Crystal; Space group; observed; Theory; Theoretical band gap [eV]
Cu2WO4; Fmm2; Cu2WO4 (P1): band gap 1.97 eV (powder, diffuse reflectance); HSE06; 1.71